Formula & Space group & Functional & Remark & Result & expt. \\
\hline
rubidium lithium tantalum oxide RbLiTa2O6 & Fm-3m & DFT (PBE) & - & theoretical smallest direct gap 2.053 eV & - \\
barium nickel sulfide BaNiS2 & P4/nmm & vdW-DF2 & doubtful & density of states within about 0.2 eV of the Fermi level 0.627 states/eV per atom & - \\
indium arsenide InAs & P6_3/mmc & r2SCAN meta-GGA & - & volume 23.3 Å³/atom & InAs (F-43m): volume = 27.79 Å³/atom (diffraction) \\
TaMoN & P3m1 & DFT-LDA & - & density of states within about 0.2 eV of the Fermi level 0.592 states/eV per atom; mean Fermi velocity 5.746 10⁵ m/s & - \\